DFT results

Calculations on BaMg3SiN4 (space group #88) with DFT-r2SCAN yield a volume of 13.0 Å³ per atom.
With r2SCAN+rVV10, we obtain for the Sc-Pt-Sn compound Sc2Pt2Sn (space group #127) a volume of 18.8 Å³ per atom.
With r2SCAN+rVV10, we obtain for CaLa2Se4 (space group I-42d) a volume of 26.1 Å³ per atom.
With DFT-r2SCAN, we obtain for the chromium beryllium carbide CrBe4C3 (space group #166) a volume of 7.3 Å³ per atom.
With DFT-r2SCAN, we obtain for Ra2Pd2Cd (space group Immm) a volume of 30.1 Å³ per atom.
Calculations on the sodium vanadium telluride Na3VTe4 (space group #217) with r2SCAN+rVV10 yield a volume of 30.1 Å³ per atom.
With DFT-r2SCAN, we obtain for SrCa(TeO3)2 (space group #14) a volume of 16.2 Å³ per atom.
With r2SCAN+rVV10, we obtain for disodium metasilicate (space group #36) a volume of 12.6 Å³ per atom. In experiments on it, the volume is 12.58 Å³/atom (diffraction).
Calculations on KPd3Bi4 (space group P-3m1) with DFT-PBEsol yield a volume of 26.5 Å³ per atom.
Calculations on the thorium rhenium silicide ThReSi3 (space group #107) with r2SCAN+rVV10 yield a volume of 18.3 Å³ per atom.
Calculations on ScGaSb2O6 (space group #146) with r2SCAN+rVV10 yield a volume of 15.3 Å³ per atom.
With r2SCAN+rVV10, we obtain for NaAu3S2 (space group Cccm) a volume of 24.7 Å³ per atom.
Calculations on the iron germanide Fe2Ge (space group #57) with DFT-r2SCAN yield a volume of 12.2 Å³ per atom.
With DFT-r2SCAN, we obtain for divanadium hydride (space group #21) a volume of 9.7 Å³ per atom.
Calculations on the Ca-Ga-Sn compound CaGaSn (space group #62) with DFT-r2SCAN yield a volume of 24.9 Å³ per atom.
Calculations on Hf2BeSiTe (space group #187) with DFT-r2SCAN yield a volume of 17.8 Å³ per atom.